At the GGA-PBEsol level, trigonal intermetallic Al<sub>2</sub>Cu (space group P-3m1, No. 164) (-1% biaxial strain in the (0001) plane) shows a DOS within ~0.2 eV of E<sub>F</sub> of 0.220 states/eV per atom, a mean Fermi velocity ⟨v<sub>F</sub>⟩ of 10.80 10⁵ m/s, an energy relative to the unstrained structure of 1.938 meV/atom and an average in-plane stress (tensile positive) of -2.106 GPa.

According to GGA-PBE, orthorhombic K<sub>4</sub>Sb<sub>2</sub>O<sub>5</sub> (space group Amm2, No. 38) (-2.4% uniaxial strain along [001]) has a first-shell K bond distance (max.) of 2.930 Å and an average strain perpendicular to the loading direction of 0.450 %.

At the GGA-PBEsol level, monoclinic ordered Zr<sub>0.5</sub>Ti<sub>0.5</sub>Ge<sub>0.5</sub>Si<sub>1.5</sub> (space group C2, No. 5) (+2% biaxial strain in the (001) plane) shows a DOS within ~0.2 eV of E<sub>F</sub> of 0.345 states/eV per atom.

According to GGA-PBEsol, trigonal CrMnPBi (space group P3m1, No. 156) has a crystal density of 8.656 g/cm³, a mean NN distance of 2.457 Å, a unit-cell parameter a of 3.445 Å, a lattice constant c of 6.473 Å and a ⟨d<sub>NN</sub>⟩ (Bi site, 6-fold coordination) of 2.800 Å.

According to PBE+U, orthorhombic MnNiF<sub>4</sub> (manganese nickel fluoride) (space group Cmmm, No. 65) (+2% biaxial strain in the (001) plane) (remark: doubtful: it includes the strain energy of another functional's geometry) has an energy relative to the unstrained structure of -7.692 meV/atom.

According to GGA-PBEsol, tetragonal Sr<sub>3</sub>TiO<sub>5</sub> (strontium titanium oxide) (space group I4/mcm, No. 140) has a formation energy per atom of -2.99 eV atom⁻¹.

According to GGA-PBEsol, LiInHf2O6 (space group Pmm2) (at 6 GPa) has a computed band-gap energy of 2.26 eV.

According to GGA-PBEsol, monoclinic InGaO3 (space group C2/m) (-1.6% biaxial strain in the (001) plane) has a volume per atom of 12.1 Å³/atom. Experiment gives unstrained InGaO3 (P63/mmc) a volume of 11.42 Å³/atom (diffraction).

At the PBE+D3 level, tetragonal Ba<sub>3</sub>Si<sub>2</sub> (barium silicide) (space group P4<sub>3</sub>2<sub>1</sub>2, No. 96) shows a computed smallest valence-to-conduction band gap at the same k-point of 0.537 eV.

According to PW91, triclinic ordered Sc<sub>0.5</sub>In<sub>0.5</sub>N (space group P-1, No. 2) (remark: doubtful: it includes the strain energy of another functional's geometry) has an energy relative to the C2/m ordering of 1.095 meV/atom.

According to r²SCAN, orthorhombic ordered PbS<sub>0.25</sub>Se<sub>0.25</sub>Te<sub>0.5</sub> (space group Pmm2, No. 25) (+0.8% biaxial strain in the (010) plane) has a first-shell Se bond distance (max.) of 3.177 Å.

At the GGA-PBE level, hexagonal intermetallic NaPt<sub>3</sub>Al (space group P6/mmm, No. 191) (+1% uniaxial strain along [0001]) (remark: doubtful) shows a DOS within ~0.2 eV of E<sub>F</sub> of 0.333 states/eV per atom.

According to AM05, orthorhombic ordered W<sub>0.5</sub>Mo<sub>0.5</sub> (space group Cmmm, No. 65) (-1.6% uniaxial strain along [001]) (remark: without LO-TO splitting) has a highest optical phonon frequency at Γ of 265 1/cm.

At the GGA-PBE level, orthorhombic CdCu<sub>3</sub>S<sub>3</sub>Se (space group Amm2, No. 38) shows a Debye temperature derived from elastic moduli of 211.3 K.

At the GGA-PBEsol level, NaBaCeAsO₆ (space group F4̄3m) shows a volume per atom of 13.5 Å³/atom.

According to GGA-PBE, A-type lanthanum oxide has a static dielectric constant ε<sub>0</sub> of 30.8. Experiment gives La2O3 (P-3m1) a static permittivity of 30 (approximate value).